Q: What does PBE give for ZrAlN (P31m)?
A: The volume is 14 Å³ per atom.

Task: estimate the PBEsol result for LaZn₂ (P6/mmm, hexagonal) (at 4 GPa).
Answer: volume 20 Å³ per atom
In experiments on LaZn2 (Imma) at ambient pressure, the volume is 23.00 Å³/atom (diffraction).

Task: estimate the PBE result for Pt₃Pb₂TeS (R3m, rhombohedral) (-0.75% biaxial strain parallel to (0001)).
Answer: volume 24 Å³ per atom

Task: estimate the PET-OMAD-S (machine-learned potential) result for SnGeN₂ (Ima2, orthorhombic) (-1.5% biaxial strain parallel to (001)).
Answer: volume 14 Å³ per atom

Q: What does PBE give for CoNi3Si4 (Pm) (at 8 GPa)?
A: The volume is 12 Å³ per atom.

Q: What does PET-MAD-S 1.6 (machine-learned potential) give for Sr₂TiZrO₆ (P4/mmm, tetragonal) (at 2 GPa)?
A: The volume is 13 Å³ per atom.

Task: estimate the PBE+U result for K₅TlV₂O₇ (Pc, monoclinic).
Answer: volume 20 Å³ per atom

Task: estimate the r²SCAN result for Ti2CN (P4/mmm) (+2% uniaxial strain along [100]).
Answer: volume 10 Å³ per atom

Task: estimate the MACE-MPA-0 (machine-learned potential) result for Pb₂AlTaO₆ (P4/mmm, tetragonal).
Answer: volume 13 Å³ per atom

Task: estimate the rVV10 result for InAlP₂ (P4̄m2, tetragonal).
Answer: volume 24 Å³ per atom

Q: What does PBE give for PdCo₃Si₈ (R3̄m, rhombohedral) (at 7.5 GPa)?
A: The volume is 13 Å³ per atom.

Task: estimate the LDA result for MgGaAlSe₄ (I4̄, tetragonal) (at 1 GPa).
Answer: volume 24 Å³ per atom

Q: What does PET-OMat-S (machine-learned potential) give for lithium ferrophosphate (Pnma, orthorhombic) (-0.5% biaxial strain parallel to (001))?
A: The volume is 11 Å³ per atom.
Experimentally, unstrained LiFePO4 (Pnma) has a volume of 10.41 Å³/atom (diffraction).

Task: estimate the optB88-vdW result for Zr2FeCu3 (R-3m) (remark: doubtful).
Answer: volume 15 Å³ per atom

Q: What does MACE-MPA-0 (machine-learned potential) give for Ba2NbTiO6 (P4/mmm)?
A: The volume is 14 Å³ per atom.

Q: What does optB88-vdW give for ReSTe (P6₃mc, hexagonal)?
A: The volume is 22 Å³ per atom.
In the lab, ReSTe (F-43m) shows a volume of 21.11 Å³/atom (296 K, diffraction).